How well do first-principles methods describe HgCN2 (P21/c)?

Volume
- expt.: 15.25 Å³/atom (diffraction)
- calculated, rev-vdW-DF2: 15.51 Å³/atom
- calculated, r²SCAN+rVV10: 15.02 Å³/atom
- calculated, rVV10: 15.74 Å³/atom
- calculated, optPBE-vdW: 16.25 Å³/atom
- calculated, r²SCAN+D4: 15.3 Å³/atom